{"compound": "NaSbO2 (sodium antimonite)", "space_group": "#15", "method": "a calculation of effective masses (r2SCAN on HSE06's structure, without spin-orbit coupling)", "mean hole mass [mₑ]": 1.49, "density-of-states mass of the electrons [mₑ]": 0.53, "electron mass in the lightest direction [mₑ]": 0.42, "electron mass in the heaviest direction [mₑ]": 0.73, "electrons' distance to the next band at their edge [eV]": 1.51, "density-of-states mass of the holes [mₑ]": 2.50}
{"compound": "MgIrSn4", "space_group": "I4/mcm", "method": "r²SCAN", "energy of formation [eV per atom]": -0.14}
{"compound": "Zr2O(PO4)2", "space_group": "Cmce", "method": "r²SCAN", "volume [Å³ per atom]": 13.3, "experimental value": "volume 13.06 Å³/atom (diffraction)"}
{"compound": "Sn4OSe3", "space_group": "#31", "method": "r2SCAN+rVV10, averaged at 300 K", "mean hole mass [mₑ]": 0.17}